First-principles data

SnGeSc4Te8 in C222 was studied in PBE, where its calculated smallest direct gap equals 0.303 eV. A sheet of InGaS2 (on the lattice of InGaSe2) was studied in MS2 (remark: doubtful), where its conduction band minimum below the vacuum level equals 4.9 eV. Within PBE+U, Cs2TlNiF6 in Fm-3m is found to have a maximum local spin moment of 1.780 Bohr magnetons. Fe3Co2Ni in P4/mmm (applied [100]–[001] shear of +5.4%) was studied in WC, where its net spin moment equals 2.1 Bohr magnetons per atom. HfGe3O8 in P2 was studied in optB88-vdW (remark: doubtful), where its directional harmonic mean hole mass ⟨1/mh*⟩⁻¹ equals 1.950 m0. Mg2Cd2P2BrCl in C2 (+1% axial strain in the [010] direction) was studied in HSE06@PBE, where its calculated smallest direct gap equals 2.695 eV. Within PBEsol, TaMoN2 in P3m1 is found to have a volumetric mass density of 10.29 g/cc, an avg. NN distance rNN of 1.958 Å, a cell parameter a of 3.074 Å, a cell parameter along the c axis of 6.015 Å and an average Mo-site bond length (4 nearest neighbors) of 2.031 Å. ScGa2AlN4 in Cm was studied in PET-MAD-S 1.6 (machine-learned potential), where its lowest q = 0 optical phonon frequency ν_opt (minus sign if imaginary) equals 150.1 cm⁻¹. Cu2InSb in Pmma (cell parameters taken from Ni2InSb) was studied in LDA, where its D(E) averaged from about 0.2 eV below to about 0.2 eV above EF equals 0.279 states/eV per atom. NaCuI2 in R-3m was studied in r2SCAN+rVV10, where its average electron effective mass equals 0.40 m0. Within PBE, Cu3SbSe4 in I-42m (applied [110]–[001] shear of +1.5%) is found to have a D(E) averaged from about 0.2 eV below to about 0.2 eV above EF of 0.370 states/eV per atom, an E_strain of 0.471 meV atom⁻¹ and a shear stress σs of 0.420 GPa. GaAlAsSb in R3m (+2% biaxial (0001) strain at constant perpendicular cell length) was studied in PBE, where its lowest q = 0 optical phonon frequency ν_opt (minus sign if imaginary) equals 57.62 cm⁻¹. MgS3 in Pmm2 was studied in r2SCAN (remark: doubtful: it includes the strain energy of another functional's geometry), where its formation energy equals -0.5 eV/atom. Within PBEsol, Ru in Fm-3m is found to have a mean atomic volume of 13 Å³/atom. When Ru (P63/mmc) is measured, the volume is 13.57 Å³/atom (diffraction). Within PBE, ordered Sc0.5Ga0.5N in R-3m (ε_biax = -1% in the (0001) plane) is found to have an E_strain of 3.439 meV atom⁻¹ and a direction-averaged in-plane stress σip (positive for tension) of -5.021 GPa. Within PBEsol, AuCuSn8 in C222 (-1% uniaxial strain along [100]) is found to have a longest Au–X distance (X = first-shell neighbor) of 2.883 Å and an average lateral strain of 0.404 %. Within PET-OMat-S (machine-learned potential), ZrAgGe in I4/mmm is found to have a stiffness matrix element C44 of 44.39 GPa. Within PBE, YGa2N3 in P-3m1 (cell parameters taken from YSc2N3) is found to have a calculated smallest direct gap of 0.880 eV. Ga3YN4 in P3m1 was studied in PBE, where its calculated smallest direct gap equals 1.691 eV. Within r2SCAN, Nb4CS3 in P3m1 is found to have a volumetric mass density of 6.732 g/cc, an avg. NN distance rNN of 2.414 Å, a cell parameter a of 3.245 Å, a cell parameter along the c axis of 25.96 Å and an average S-site bond length (6 nearest neighbors) of 2.557 Å. Within MACE-MPA-0 (machine-learned potential), ZrSiN2O in Cc is found to have an arithmetic mean of the Voigt and Reuss shear moduli of 38.89 GPa, a Young's modulus E in the Hill approximation of 105.4 GPa, a Poisson's ratio (Voigt–Reuss–Hill average) of 0.355, a polycrystalline P-wave velocity of 7.059 km s⁻¹, a polycrystalline shear wave velocity of 3.347 km s⁻¹ and a θD from elastic constants of 448.4 K. KLiNb2O6 in R3 was studied in PBEsol, where its volumetric mass density equals 4.405 g/cc, its avg. NN distance rNN equals 1.979 Å, its cell parameter a equals 5.539 Å, its cell parameter along the c axis equals 13.95 Å and its average K-site bond length (6 nearest neighbors) equals 2.682 Å. Within HSE06, CsRbTeI6 in F-43m (+4.5% axial strain in the [001] direction) is found to have a calculated smallest direct gap of 2.203 eV. CsCl-type PdMn was studied in r2SCAN, where its D(E) averaged from about 0.4 eV below to about 0.4 eV above EF equals 0.480 states/eV per atom and its maximum local spin moment equals 4.005 Bohr magnetons. In the lab, PdMn (CuAuI type, P4/mmm) shows an ordered moment of 4.4 μB (for Mn, 298 K, neutron diffraction). SnPb3S4 in Cmmm (at 4 gigapascals) was studied in CHGNet 0.3.0 (machine-learned potential), where its lowest q = 0 optical phonon frequency ν_opt (minus sign if imaginary) equals -50.72 cm⁻¹. ordered InP0.5As0.5 in P-4m2 (ε_biax = +3% in the (001) plane) was studied in PET-OMAD-S (machine-learned potential), where its lowest q = 0 optical phonon frequency ν_opt (minus sign if imaginary) equals 59.49 cm⁻¹. Within HSE06@PBE, high-temperature clinoenstatite (MgSiO3) in C2/c ([100] axis strained by +1%, remaining dimensions unchanged) is found to have a calculated bandgap energy of 6.3 eV. As measured, unstrained MgSiO3 (enstatite, Pbca) has a band gap of 8.8 eV (300 K, normal-incidence specular reflectance). An atomically thin sheet of VS2 (+1.5% in-plane uniaxial strain perpendicular to the shortest lattice vector) was studied in LDA, where its D(E) averaged from about 0.2 eV below to about 0.2 eV above EF equals 0.744 states/eV per atom, its electron spin polarization in an energy window around EF equals -17.42 % and its maximum local spin moment equals 0.592 Bohr magnetons. Ga7AlP3As5 in Cm (ε_biax = +1.6% in the (001) plane) was studied in PET-OMAD-S+D3(BJ) (machine-learned potential), where its mean atomic volume equals 21 Å³/atom. Within PBE, dolomite-type SrB2SnO6 (ε_biax = +3% in the (0001) plane) is found to have a cell parameter a of 5.150 Å, a cell parameter along the c axis of 16.53 Å, a volumetric mass density of 4.251 g/cc, an avg. NN distance rNN of 1.589 Å, a d_min(O–first shell) of 1.396 Å and a longest O–X distance (X = first-shell neighbor) of 1.396 Å. Experiment gives unstrained SrB2SnO6 (R-3) a = 4.941, c = 16.768 Å (diffraction). Within MACE-MPA-0 (machine-learned potential), marcasite-type OsP2 (+2% axial strain in the [100] direction) is found to have a mean atomic volume of 15 Å³/atom. When unstrained OsP2 (Pnnm) is measured, the volume is 14.45 Å³/atom (120 K, diffraction). h-BN was studied in rev-vdW-DF2, where its average electron effective mass equals 0.52 m0.